Formula	Space group	Case	Method	Remark	Result	observed
Cr6PdPtN2	Fm-3m	+6.75% shear strain between [001] and [110]	r²SCAN	doubtful: the cells may be in different spin or electronic states, so their differences needn't come from the stated change; without LO-TO splitting	highest-frequency Γ mode without LO–TO splitting 945 cm^-1	-
Al₃GaN₂P₂	P3m1	-	vdW-DF2	-	lowest q = 0 optical phonon frequency ν_opt (minus sign if imaginary) 90.88 cm^-1	-
L12 Fe3Ga	Pm-3m	+2% biaxial strain in the (001) plane, other dimensions held	r²SCAN	-	average nearest-neighbour interatomic distance 2.600 Å; minimum distance from Fe to its nearest neighbors 2.600 Å; longest Fe–neighbour distance in the first coordination sphere 2.626 Å	-
delafossite silver aluminate	R3̄m	+0.75% biaxial strain in the (10-10) plane	PET-MAD-S 1.6 (machine-learned potential)	-	volume per atom 11.1 A^3/atom	unstrained AgAlO2 (P63/mmc): volume 11.09 Å³/atom (diffraction)
ordered InP₀.₅Sb₀.₅	I4̄2d	-	HSE	-	calculated band gap 0.69 eV	-
AuPd	P3m1	-	HSE	-	volume per atom 16.3 A^3/atom	-
LaYSb2B2N2	P4mm	-	HSE	doubtful: it includes the strain energy of another functional's geometry	heat of formation -0.39 eV per atom	-
MgCdHg3Se5	R3m	-	GGA-PBEsol	-	bulk elastic modulus 50 GPa	-